Calculated properties

MACE-MPA-0 (machine-learned potential) run on orthorhombic Na2Pd3 (space group Immm) finished: V/N = 21 Å^3/atom
LDA run on wolframite-type ScNbO4 (space group P2/c) finished: V/N = 11 Å^3/atom
r2SCAN+D3(BJ) run on HP1-S2Si (space group P21/c), at 8 GPa finished: V/N = 18 Å^3/atom; vs measured: S2Si (I-42d) at ambient pressure: volume 21.34 Å³/atom (diffraction)
r2SCAN+rVV10 run on orthorhombic Mo2Ni9Ti (space group Fmmm) finished: V/N = 11 Å^3/atom
r2SCAN run on rhombohedral Na2O6TeTi (space group R-3) finished: V/N = 11 Å^3/atom
HISS run on cubic PtSi2 (space group Fm-3m) finished: V/N = 16 Å^3/atom
HSE06 run on orthorhombic Mo3Nb2Ti (space group Cmmm) finished: V/N = 16 Å^3/atom
PET-MAD-S 1.6+D3(BJ) (machine-learned potential) run on cubic NbRhSn (space group F-43m) finished: V/N = 19 Å^3/atom; vs measured: volume 19.21 Å³/atom (diffraction)
r2SCAN run on tetragonal IrMoNb2Ru4 (space group P4/mmm) finished: V/N = 15 Å^3/atom
r2SCAN run on hexagonal BaPtZn (space group P63/mmc), +1% uniaxial strain along [11-20] finished: V/N = 26 Å^3/atom
BEEF-vdW run on orthorhombic Mo2Ru5W (space group Fmm2) finished: V/N = 15 Å^3/atom
HSE06+D3 run on IBrCl2 (space group P-1) finished: V/N = 35 Å^3/atom
r2SCAN+SOC run on orthorhombic Mg4PbPt2SnSr2 (space group Amm2) finished: V/N = 25 Å^3/atom
rVV10 run on trigonal HfPt2Se6 (space group P-3m1), at 8 GPa finished: V/N = 21 Å^3/atom
PET-MAD-S 1.6 (machine-learned potential) run on rhombohedral Mg6Se3Te4Zn (space group R3m) finished: V/N = 30 Å^3/atom
r2SCAN+D3(BJ)-ATM run on LaSc3O6 (space group R3) finished: V/N = 13 Å^3/atom
PET-MAD-S 1.6 (machine-learned potential) run on monoclinic CaGe2In2 (space group C2/m) finished: V/N = 25 Å^3/atom
Tersoff (force field) run on BeO (space group P42/mnm), -1% uniaxial strain along [001] finished: V/N = 8 Å^3/atom; vs measured: unstrained BeO (P42/mnm): volume 6.97 Å³/atom (diffraction)
SevenNet-0 (machine-learned potential) run on AuAsO4 (space group C2/c) finished: V/N = 17 Å^3/atom
rSCAN run on zinc-blende GeSn finished: V/N = 29 Å^3/atom
SOGGA run on monoclinic Cu4Ga2NiPt5 (space group C2/m), at 12 GPa finished: V/N = 12 Å^3/atom
HSE06 run on tetragonal CdTe4Zn3 (space group P-4m2) finished: V/N = 31 Å^3/atom
HSE06 run on orthorhombic AuIr2Zn3 (space group Cmmm) finished: V/N = 14 Å^3/atom
optB88-vdW run on BaSrAuGe (space group R3m) finished: V/N = 38 Å^3/atom